Q: What does revPBE give for face-centered cubic Ag?
A: The avg. Fermi velocity v_F is 14.10 10⁵ m/s, the ħω_p (directional average) is 9.008 eV and the ρ × λ (directional average) is 8.782 10⁻¹⁶ Ω m².
In the lab, Ag (Fm-3m) shows a plasma energy of 9 eV (approximate, Drude plasma energy).

Q: What does LDA give for Nb1 Pt1 Ru1 Ti1 [P4mm]?
A: The avg. Fermi velocity v_F is 3.623 10⁵ m/s.

Q: What does optB86b-vdW give for B2 CoAl (uniaxially strained by +2% along [001], zero transverse strain) (remark: doubtful)?
A: The avg. Fermi velocity v_F is 2.830 10⁵ m/s.

Task: estimate the PBE result for Ni3Si [Pm-3m] (-1.6% uniaxial strain along [110]).
Answer: avg. Fermi velocity v_F 1.655 10⁵ m/s, strain energy 2.700 meV per atom and longitudinal stress in uniaxial tension (+) or compression (−) -5.016 GPa

Task: estimate the r²SCAN result for TiTaAg2 [P-6m2] (on the lattice of TiTaCu2) (remark: doubtful).
Answer: avg. Fermi velocity v_F 2.939 10⁵ m/s

Q: What does r²SCAN give for Ag2 Cd1 [R-3m] (in the unit cell of Ag2In) (remark: doubtful)?
A: The avg. Fermi velocity v_F is 12.10 10⁵ m/s.

Task: estimate the LDA result for L12 AuCu3 (at p = 4 GPa) (remark: doubtful).
Answer: avg. Fermi velocity v_F 8.414 10⁵ m/s

Q: What does revPBE give for B11 TiAg [P4/nmm] (ε_biax = +1.5% in the (001) plane) (remark: doubtful)?
A: The avg. Fermi velocity v_F is 2.931 10⁵ m/s and the strain energy is 3.765 meV per atom.

Task: estimate the PBEsol result for Ga3 Rh1 [Pm-3m] (in the unit cell of RhAl3) (remark: doubtful).
Answer: avg. Fermi velocity v_F 4.626 10⁵ m/s

Q: What does WC give for hcp La [P63/mmc] (remark: doubtful)?
A: The avg. Fermi velocity v_F is 3.239 10⁵ m/s.

Q: What does PBEsol give for Ag1 Ru3 [P4/mmm] (remark: doubtful)?
A: The avg. Fermi velocity v_F is 3.718 10⁵ m/s.

Q: What does PBEsol give for fcc Ca [Fm-3m]?
A: The avg. Fermi velocity v_F is 3.644 10⁵ m/s, the G_H is 8.07 GPa, the E_VRH is 21.07 GPa, the second-order elastic constant C11 is 22.87 GPa, the second-order elastic constant C12 is 15.64 GPa and the second-order elastic constant C44 is 13.69 GPa.
In the lab, it shows a shear modulus of 7.38 GPa (348 K), a Young's modulus of 21 GPa (fcc), a C11 of 28 GPa, a C12 of 18.2 GPa and a C44 of 16 GPa.

Task: estimate the PBEsol result for Pb1 Sn2 [Fm-3m] (remark: doubtful).
Answer: avg. Fermi velocity v_F 7.732 10⁵ m/s

Q: What does r²SCAN give for B2 WMo (remark: doubtful)?
A: The avg. Fermi velocity v_F is 6.005 10⁵ m/s.

Task: estimate the PBE+D3(BJ) result for Ag1 Sn3 [P-6m2] (remark: doubtful).
Answer: avg. Fermi velocity v_F 10.01 10⁵ m/s

Q: What does PBE give for Al1 Rh1 [P3m1] (remark: doubtful)?
A: The avg. Fermi velocity v_F is 4.504 10⁵ m/s.

Task: estimate the RPBE result for Al2 Cu1 [P-3m1] (in the unit cell of NiAl2) (remark: doubtful).
Answer: avg. Fermi velocity v_F 9.538 10⁵ m/s

Task: estimate the PW91 result for Ge1 Sc1 [Cmcm] (remark: doubtful).
Answer: avg. Fermi velocity v_F 4.416 10⁵ m/s

Q: What does PBEsol give for cubic ReO3 (uniaxial [110] strain of -1.5%)?
A: The avg. Fermi velocity v_F is 8.764 10⁵ m/s, the ħω_p (directional average) is 5.856 eV, the ρ × λ (directional average) is 12.86 10⁻¹⁶ Ω m², the strain energy is 2.138 meV per atom and the longitudinal stress in uniaxial tension (+) or compression (−) is -3.495 GPa.
Measurements on unstrained ReO3 (Pm-3m) find a plasma energy of 5.5 eV.

Task: estimate the r²SCAN result for Ag2 Au1 Sn1 [P3m1] (remark: doubtful).
Answer: avg. Fermi velocity v_F 12.32 10⁵ m/s

Task: estimate the WC+SOC result for NiAs-type NiTe [P6_3/mmc].
Answer: avg. Fermi velocity v_F 4.953 10⁵ m/s

Task: estimate the r²SCAN result for NbCu [P63/mmc].
Answer: avg. Fermi velocity v_F 3.011 10⁵ m/s

Q: What does r²SCAN give for CuPt [P-6m2]?
A: The avg. Fermi velocity v_F is 7.890 10⁵ m/s, the ħω_p (directional average) is 7.118 eV, the ab-plane unscreened plasma frequency is 7.906 eV, the Drude ħω_p (c-axis component) is 5.195 eV, the ρ × λ (directional average) is 8.089 10⁻¹⁶ Ω m² and the basal-plane ρλ is 6.743 10⁻¹⁶ Ω m².

Q: What does WC give for Co1 Cu2 Ti1 [P4mm]?
A: The avg. Fermi velocity v_F is 2.726 10⁵ m/s.

Task: estimate the WC result for Al1 Au2 Hf1 [Fm-3m] (remark: doubtful).
Answer: avg. Fermi velocity v_F 7.905 10⁵ m/s

Task: estimate the PBEsol result for ε-TiH2 [I4/mmm] (at 3 GPa) (remark: doubtful).
Answer: avg. Fermi velocity v_F 2.535 10⁵ m/s

Q: What does r²SCAN give for Ag1 Al2 Cu1 [P3m1]?
A: The avg. Fermi velocity v_F is 8.719 10⁵ m/s, the G_H is 33.23 GPa, the E_VRH is 90.45 GPa, the second-order elastic constant C11 is 153.5 GPa, the second-order elastic constant C12 is 86.36 GPa and the second-order elastic constant C13 is 74.73 GPa.

Q: What does WC give for Au2 Cu1 In1 [P3m1] (in the unit cell of Au2AgIn)?
A: The avg. Fermi velocity v_F is 9.645 10⁵ m/s.

Q: What does PBE give for WRe [Pm-3m] (remark: doubtful)?
A: The avg. Fermi velocity v_F is 6.025 10⁵ m/s.

Q: What does r²SCAN give for L10 PtCd (remark: doubtful)?
A: The avg. Fermi velocity v_F is 11.12 10⁵ m/s.

Q: What does r²SCAN give for B2 PdCu (ε_biax = +1.5% in the (110) plane)?
A: The avg. Fermi velocity v_F is 4.348 10⁵ m/s, the ħω_p (directional average) is 5.882 eV, the ρ × λ (directional average) is 10.08 10⁻¹⁶ Ω m², the strain energy is 4.925 meV per atom and the mean in-plane stress σ_∥ (positive = tensile) is 3.862 GPa.

Q: What does LDA give for hcp Zn [P63/mmc] (at 12 GPa) (remark: doubtful)?
A: The avg. Fermi velocity v_F is 14.12 10⁵ m/s.